DFT results

Formula & Symmetry & Case & measured & Theory & Remark & Result \\
\hline
Pb3Sn2SeSTe3 & C2, No. 5 & - & - & MACE-MPA-0 (machine-learned potential) & - & highest zone-centre vibration of the computed cell 176.3 cm⁻¹ \\
GaAl$_{3}$P$_{2}$As$_{2}$ & Pm & neutral phosphorus-on-aluminum antisite (site 3 of 3), 32-atom cell, chemical potentials of the pure elements & - & DFT-PBE & - & formation energy 2.8 eV \\
Al$_{2}$GaInN$_{4}$ & P-42m, #111 & $\mathrm{Zn_{Al}}$, 25% Zn & - & DFT-PBE & doubtful: the moment doesn't fit the electron count, so bands are partly filled on this k-mesh & net spin moment of the cell 0.792 μB; largest spin moment on one atom 0.125 μB \\
PbSnBr$_{4}$ & C2/m & 2D slab, 1-layer slab & - & WC & - & electron affinity 4.3 eV \\
AlN (aluminum nitride) & - & (110) thin film, thickness ≈ 11 Å, In substituted for the outermost Al & - & DFT-PBEsol & - & electron affinity 4.2 eV \\
CoAuGeSi & Pmn2$_{1}$ & (100) surface, 3.6 Å thick layer & - & DFT-PBE & - & density of states within about 0.2 eV of the Fermi level 0.734 states/eV per atom \\
monteponite (cadmium oxide) & - & (001) surface, 11.8 Å thick layer & - & DFT-r2SCAN & - & mean distance to the nearest neighbour 2.358 Å; distance between the film's outermost nuclei 9.468 Å; shortest distance between two atoms 2.351 Å \\
SrSnP & P4/nmm & neutral strontium vacancy, 24-atom cell, chemical potentials of the pure elements & - & PET-MAD-S 1.6 (machine-learned potential) & - & formation energy 5.0 eV \\
MgSnO$_{2}$ & Pm & substitutional indium on the magnesium site (site 2 of 3), 1/6 substitution & - & optB86b-vdW & - & net spin moment of the cell 0.935 μB; largest spin moment on one atom 0.198 μB \\
PtCuAl$_{4}$ & P4/mmm & (101) surface, 10.1 Å thick layer & - & DFT-r2SCAN & - & density of states within about 0.2 eV of the Fermi level 0.373 states/eV per atom \\
SnSi$_{2}$Ge$_{3}$ & I$\bar{4}$m2 & - & - & PET-MAD-S 1.6 (machine-learned potential) & - & formation energy 0.1 eV per atom \\
PtCu$_{2}$ & P2$_{1}$/m & (010) surface, 6.8 Å thick layer & - & MEAM (force field) & - & surface energy 1.8 J/m² \\
ordered Sn$_{0.375}$Si$_{0.625}$ & P$\bar{4}$3m & - & - & WC & - & hole mass (harmonic mean over directions) 0.148 m_e; shear modulus (Hill average) 41.31 GPa; Young's modulus (Hill average) 102.8 GPa; highest zone-centre vibration of the computed cell 427.5 cm⁻¹; energy of mixing from Si and Sn in the Fd-3m structure 137.5 meV/atom; Poisson's ratio (Hill average) 0.244 \\
WZ aluminum arsenide & - & - & AlAs (F-43m): band gap = 2.16 eV & revPBE & - & calculated band gap 1.9 eV \\
ordered Zr$_{0.5}$Ti$_{0.5}$Si & Pmn2$_{1}$ & - & - & PET-MAD-S 1.6 (machine-learned potential) & - & formation energy -0.9 eV per atom \\
orthorhombic bismuth selenide & Pnma & (100) surface, 5.8 Å thick layer & - & HSE06@PBE & - & electron affinity 4.3 eV \\
ordered HgTe$_{0.75}$Se$_{0.25}$ & P$\bar{4}$3m & - & - & Stillinger-Weber (force field) & - & shear modulus (Hill average) 15.23 GPa; Young's modulus (Hill average) 41.01 GPa; highest zone-centre vibration of the computed cell 197.9 cm⁻¹; energy of mixing from HgTe and HgSe in the F-43m structure 5.745 meV/atom; Poisson's ratio (Hill average) 0.346; longitudinal speed of sound in a polycrystal 2.820 km/s \\
rutile TiO2 & P42/mnm & (100) surface, 13.9 Å film & TiO2 (P42/mnm): ionisation energy = 8.2 eV ((110) face) & WC & - & ionization energy 7.5 eV \\
Ce$_{2}$SnSiO$_{8}$ & I$\bar{4}$m2 & - & - & DFT-PBE & - & static dielectric constant 43 \\
trigonal tellurium & - & (0001) surface, 4.0 Å thick layer & - & DFT-PBE & - & surface energy 0.4 J/m² \\
2H-silicon carbide & P6$_{3}$mc & neutral silicon vacancy, 36-atom simulation cell, C-rich chemical potentials & - & PBEsol+D3(BJ) & doubtful & formation energy 7.8 eV \\
MgAg$_{3}$ & - & (100) thin film, thickness ≈ 8 Å, Ca substituted for the outermost Mg & - & revPBE & doubtful & density of states within about 0.2 eV of the Fermi level 0.389 states/eV per atom \\
ordered GaTe$_{0.75}$Se$_{0.25}$ & P3m1 & substitutional phosphorus on the tellurium site (site 2 of 3), 1/12 substitution & - & vdW-DF-cx & doubtful: it includes the strain energy of another functional's geometry & substitution energy 0.7 eV \\
ordered Ga$_{0.5}$Al$_{0.5}$P & P3m1 & - & - & PET-OMAD-S+D3(BJ) (machine-learned potential) & - & volume 20 Å³ per atom \\